First-principles data

PtCa2Se in P4/mmm / DFT (PBEsol) / theoretical smallest valence-to-conduction band gap at the same k-point: 1.012 eV
AgYS2 in P3m1 / SCAN+rVV10 / theoretical smallest valence-to-conduction band gap at the same k-point: 2.641 eV
4H-carborundum / r²SCAN+D3(BJ) / theoretical smallest valence-to-conduction band gap at the same k-point: 3.813 eV [observed: SiC (3C, F-43m): smallest direct gap = 5.8 eV (X5v-X1c critical point transition, assigned with band calculation, reflectivity)]
SrCaMgAsBi in Cmc21 / HSE06 hybrid DFT / theoretical smallest valence-to-conduction band gap at the same k-point: 1.333 eV
Zn3Cd2Se4Te in Imm2, on the lattice of Mg2Zn3Se4Te / HSEsol+SOC / theoretical smallest valence-to-conduction band gap at the same k-point: 1.345 eV
galena (lead sulphide) in Fm-3m, -1% biaxial strain in the (111) plane / WC (remark: doubtful: the gap is so narrow that the bands may be crossed or inverted) / theoretical smallest valence-to-conduction band gap at the same k-point: 0.242 eV [observed: unstrained PbS (rocksalt, Fm-3m): smallest direct gap = 0.41 eV (300 K, direct)]
diyttrium triselenide in C2/c / DFT (PBEsol) / theoretical smallest valence-to-conduction band gap at the same k-point: 1.250 eV
CdSrBaBr6 in Imm2 / HSE06 hybrid DFT / theoretical smallest valence-to-conduction band gap at the same k-point: 3.320 eV / harmonic average of the effective mass of holes over crystal directions: 1.531 m_e
IrTaSi in F-43m, -2.25% biaxial strain in the (001) plane, other dimensions held / HSE06 hybrid DFT / theoretical smallest valence-to-conduction band gap at the same k-point: 1.767 eV
Al4BN5 in R3m / HSE06 hybrid DFT / theoretical smallest valence-to-conduction band gap at the same k-point: 5.110 eV / harmonic average of the effective mass of holes over crystal directions: 0.723 m_e
Li2NaSb in R3m, on the lattice of NaLi2As / B3PW91 / theoretical smallest valence-to-conduction band gap at the same k-point: 1.161 eV
Ga2Al3N5 in R3m / revPBE0 / theoretical smallest valence-to-conduction band gap at the same k-point: 4.961 eV [observed: Al0.6Ga0.4N (alloy, wurtzite, P63mc): band gap = 4.72 eV (film, 295 K, optical transmission)]
BaHOI in P63mc / HSE06 hybrid DFT / theoretical smallest valence-to-conduction band gap at the same k-point: 4.940 eV
wurtzite zinc monoselenide / evGW0@r²SCAN / theoretical smallest valence-to-conduction band gap at the same k-point: 2.832 eV [observed: band gap = 2.83 eV (wurtzite, 300 K)]
Sr3PCl3 in Pm-3m / SCAN0 / theoretical smallest valence-to-conduction band gap at the same k-point: 3.364 eV
MgRbN3O6 in R3 / DD-r²SCANH / theoretical smallest valence-to-conduction band gap at the same k-point: 7.092 eV